DFT results

Ba<sub>2</sub>LaSbO<sub>6</sub> (C2/m, no. 12), constrained to the Ba<sub>2</sub>LaBiO<sub>6</sub> lattice; r2SCAN+D3(BJ)-ATM (remark: without LO-TO splitting); highest zone-center phonon: 678 cm-1
BeTe (F-43m), -2.25% uniaxial strain along [110], other dimensions held; r2SCAN (remark: without LO-TO splitting); highest zone-center phonon: 477 cm-1 [experimental value: BeTe (F-43m): highest zone-centre phonon = 461 cm⁻¹ (film, Raman scattering)]
CsGaS<sub>2</sub> (R-3m, no. 166), constrained to the CsScS<sub>2</sub> lattice; PBEsol (remark: without LO-TO splitting); highest zone-center phonon: 278 cm-1
AgHS (Aem2), -1.5% biaxial strain in the (100) plane; rVV10 (remark: without LO-TO splitting); highest zone-center phonon: 2388 cm-1